DFT results

hexagonal Sc3In (P6_3/mmc) / optB88-vdW / spin moment at the Sc site 0.34 μB [expt.: ordered moment = 0.066 μB (for Sc, magnetisation)]
monoclinic MnSiO3 (P2_1/c) / RPBE (remark: in its own antiferromagnetic order) / magnetization M 0.00 Bohr magnetons per atom
orthorhombic BaBr2 (Pnma) / DFT-r2SCAN / calculated electronic band gap 4.81 eV
orthorhombic BiMg2VO6 (bismuth magnesium vanadium oxide) (Pnma) / r²SCAN+D3 / calculated direct band gap 3.70 eV